First-principles data

According to r2SCAN, ordered Sc<sub>0.75</sub>Al<sub>0.25</sub>N(100) surface (I4/mmm) (11.0 Å slab) has an electron affinity of 2.91 eV. At the PBEsol level, ordered In<sub>0.5</sub>Al<sub>0.25</sub>Ga<sub>0.25</sub>Sb (Pm) (remark: doubtful) shows a Debye temperature from elastic constants of 217.8 K. According to MACE-MPA-0 (machine-learned potential), FeCoSi<sub>4</sub> (R-3m) has a softest optical mode frequency at q = 0 (negative if unstable) of 91.95 cm-1. According to LDA, a neutral Ga vacancy in MgScGaO4 (Imma) (28-atom cell) has a total spin moment m<sub>s</sub> of the cell of 3 μ_B and a maximum site-projected spin moment of 0.285 μ_B. According to LDA, neutral Al on the As site in Ti<sub>4</sub>AlC<sub>2</sub>As (P-6m2) (vs. pure elements, 32 atoms/cell) (remark: doubtful: it includes the strain energy of another functional's geometry) has a formation energy E<sub>f</sub> of 1.04 eV. At the EAM (force field) level, Ni<sub>2</sub>Cu<sub>3</sub> (Immm) shows a volume of 11.6 Å³ per atom. According to revTPSS, an isolated sheet of ordered As<sub>2</sub>Se<sub>1.5</sub>S<sub>1.5</sub> has an average electron effective mass of 0.89 m0. According to LDA, an isolated sheet of C (carbon) (R-3m) (1-layer) has a cleavage energy of 0.13 J m-2. According to LDA, an In substitutional on Si (site 9 of 9) in CSi<sub>3</sub> (Pm) (substitution level 1/18) (remark: doubtful: it includes the strain energy of another functional's geometry) has a substitution energy E<sub>sub</sub> of 0.59 eV. At the vdW-DF-cx level, Ba2SiGeO6 (P21) shows a directionally averaged hole effective mass (harmonic mean) of 5.322 m0. At the PBE0@PBE level, alpha-cristobalite germania(100) surface (10.0 Å slab) shows an ionization potential of 10.08 eV. At the LDA level, ε-iron(0001) surface (9.5 Å slab) (remark: doubtful) shows a γ<sub>surf</sub> of 3.58 J m-2. As measured, Fe (α (bcc), Im-3m) has a mean surface energy of 2.2 J/m². According to revTPSS, In2NbVO6 (R-3) has an electronic density of states near the Fermi level (within about 0.4 eV) of 0.437 states/eV per atom, a spin polarization near the Fermi level of 26.86 % and a maximum site-projected spin moment of 1.582 μ_B. According to PBEsol, a slab cut parallel to the (101) plane of ZnGa<sub>2</sub>S<sub>4</sub> (zinc thiogallate) (roughly 9 angstroms thick, using the ordered phase's crystallographic axes) has an electron affinity of 4.19 eV. At the WC level, the (010) surface of Sb4SeTe5 (C2/m) (8.5 Å film) (remark: doubtful: it includes the strain energy of another functional's geometry) shows a γ<sub>surf</sub> of 0.39 J m-2. According to PBEsol, Si5Ge3 (P-43m) has a density of 3.524 g/cm³, a mean nearest-neighbour (NN) spacing of 2.380 Å, a lattice constant a of 5.527 Å, an average distance d<sub>avg</sub> from Ge to the 4 nearest atoms of 2.402 Å and an average distance d<sub>avg</sub> from Si to the 4 nearest atoms of 2.388 Å. At the r2SCAN level, a Zr substitutional on Ti in TiMoSi<sub>2</sub> (Pmn2<sub>1</sub>) (Zr doping level: 25%) shows an electronic density of states near the Fermi level (within about 0.4 eV) of 0.501 states/eV per atom. According to PBEsol, dhcp aluminum(0001) surface (P6<sub>3</sub>/mmc) (16.4 Å slab) has a work function φ of 4.15 eV. In experiments on Al (phase not stated), the work function is 4.25 eV (in vacuum). At the mBJ level, CaMgGe<sub>4</sub>O<sub>10</sub> (P1) shows an average electron effective mass of 0.44 m0. According to PBE, LaIn<sub>3</sub> (Pm-3m) has an electronic density of states near the Fermi level (within about 0.2 eV) of 0.569 states/eV per atom and a mean Fermi velocity ⟨v<sub>F</sub>⟩ of 4.583 10⁵ m/s. According to PBE+D3(BJ), ordered Ga<sub>0.5</sub>Al<sub>0.5</sub>Sb(11-20) surface (R3m) (6.6 Å slab) has a work function φ of 4.66 eV. At the PBEsol level, RuIrSi<sub>4</sub> (R-3m) shows a lattice constant a of 3.828 Å, a c of 21.22 Å, a density of 7.506 g/cm³, a mean nearest-neighbour (NN) spacing of 2.453 Å and a minimum atomic pair distance r<sub>min</sub> of 2.449 Å. According to r2SCAN, the neutral Al vacancy (next to 6 Al, 4 Pt and 4 Ru) in Ru<sub>2</sub>Pt<sub>2</sub>NiAl<sub>5</sub> (P4mm) (vs. pure elements, 40 atoms/cell) (remark: doubtful: it includes the strain energy of another functional's geometry) has a formation energy E<sub>f</sub> of 3.43 eV. At the LDA level, CoNiAl<sub>2</sub> (P4/mmm) shows a magnetization M of 0.05 μB/atom. At the PBE level, nadorite (PbSbO<sub>2</sub>Cl) shows a volume of 19.7 Å³ per atom. In experiments on it, the volume is 18.69 Å³/atom (diffraction). According to PBEsol, a Ga substitutional on Si in ordered TiSi<sub>0.5</sub>Ge<sub>0.5</sub> (Pmmm) (Ga doping level: 25%) has a lattice constant a of 3.689 Å, a lattice constant b of 3.788 Å, a c of 4.269 Å, an average bond length at the dopant site (12 nearest neighbors) of 2.780 Å and a volumetric strain based on volume per atom of 0.441 %. At the HSE06+D3(BJ) level, an isolated sheet of Sn<sub>3</sub>H (Cl-terminated in place of the outermost H) shows a computed band gap E<sub>g</sub> of 0.00 eV. At the r2SCAN level, the neutral In self-interstitial in ordered Ti<sub>3</sub>In<sub>0.5</sub>Al<sub>0.5</sub>C (P4/mmm) (30-atom host supercell) (remark: doubtful: the average over energy may be far from the value at the Fermi level itself, and can even change the other way) shows an electronic density of states near the Fermi level (within about 0.4 eV) of 0.597 states/eV per atom. At the r2SCAN+D3(BJ) level, an isolated sheet of ZrPtS<sub>2</sub>Se<sub>2</sub> (Pm) (2-layer stack) shows a mean nearest-neighbour (NN) spacing of 2.478 Å, a thickness d from the bottommost to the topmost atom of 9.026 Å and an average layer spacing d<sub>avg</sub> of 5.898 Å. According to PBE, a slab cut parallel to the (001) plane of CoSi (cobalt monosilicide) (around 9 angstroms thick, outermost cobalt swapped out for ruthenium) has a work function φ of 4.27 eV. According to LDA, the (0001) surface of α-quartz SiO2 (P3221) (7.3 Å film) has an electron affinity of 4.79 eV. Experimentally, SiO2 (phase not stated) has an electron affinity of 0.9 eV. At the MACE-MPA-0 (machine-learned potential) level, an O substitutional on N (site 3 of 3) in Zr<sub>6</sub>CN<sub>5</sub> (P2/m) (substitution level 1/10) shows a substitution energy E<sub>sub</sub> of -1.62 eV.